{"compound": "trigonal Mg2Al2S2Se3", "space_group": "P-3m1", "method": "PBEsol+D4+SOC", "remark": "without LO-TO splitting", "highest zone-center phonon frequency [cm⁻¹]": 569}
{"compound": "monoclinic Nb3SeO8", "space_group": "C2/m", "method": "r2SCAN+D3(BJ)", "volume [Å³ per atom]": 13}
{"compound": "tetragonal lanthanum orthovanadate", "space_group": "I41/a", "system": "relaxed from C2/c", "method": "PET-OMAD-S (machine-learned potential)", "remark": "without LO-TO splitting", "highest zone-center phonon frequency [cm⁻¹]": 805, "experimental value": "LaVO4 (monoclinic monazite, P21/c): highest zone-centre phonon = 874.1 cm⁻¹ (powder, 300 K, Raman spectroscopy)"}
{"compound": "cubic Sr2LaFeO6", "space_group": "Fm-3m", "method": "HSE06", "remark": "not the ground state", "formation energy [eV per atom]": -2.3}
{"compound": "cubic gallium bismide", "space_group": "Fm-3m", "method": "PBEsol+D3(BJ)", "volume [Å³ per atom]": 24}
{"compound": "cubic CuPbBi", "space_group": "F-43m", "method": "PBEsol", "formation energy [eV per atom]": 0.1}
{"compound": "orthorhombic Cd2ZnS2Se", "space_group": "Imm2", "method": "MN12-SX", "theoretical smallest direct gap [eV]": 2.008}
{"compound": "tetragonal Ag2CdSiTe4", "space_group": "I-42m", "method": "vdW-DF3-opt2", "volume [Å³ per atom]": 31}
{"compound": "orthorhombic HfIrCu", "space_group": "Cmcm", "system": "under biaxial strain of -1.6% in the (010) plane", "method": "HSE12+SOC", "volume [Å³ per atom]": 16}
{"compound": "trigonal Al2AsSb", "space_group": "P3m1", "method": "PET-OMAD-S (machine-learned potential)", "elastic constant C44 [GPa]": 25.79, "Poisson's ratio (Hill average)": 0.280, "Vickers hardness (empirical estimate) [GPa]": 4.438, "longitudinal speed of sound in a polycrystal [km/s]": 4.895, "transverse speed of sound in a polycrystal [km/s]": 2.705, "elastic Debye temperature [K]": 303.3}
{"compound": "trigonal Cu2Zn3", "space_group": "P-3m1", "method": "PBEsol", "bulk modulus [GPa]": 108}
{"compound": "PtNi2Ge4", "space_group": "R-3m", "method": "BEEF-vdW", "formation energy [eV per atom]": -0.2}
{"compound": "monoclinic YAlN2", "space_group": "P2/m", "method": "PBEsol", "lowest optical phonon at the zone centre (negative if imaginary) [cm⁻¹]": -263.7}
{"compound": "rhombohedral Na2Li2SrP2", "space_group": "R-3m", "method": "r²SCAN", "lattice constant a [Å]": 4.444, "lattice constant c [Å]": 25.53, "density [g/cm³]": 2.389, "mean distance to the nearest neighbour [Å]": 2.766}
{"compound": "hexagonal AlZr6Sn", "space_group": "P-6m2", "system": "lattice fixed to that of MgZr6Sn", "method": "PBEsol", "resistivity at 300 K [μΩ cm]": 80}
{"compound": "Mg2Te3O", "space_group": "P21", "method": "PBEsol", "remark": "doubtful", "static dielectric constant": 23}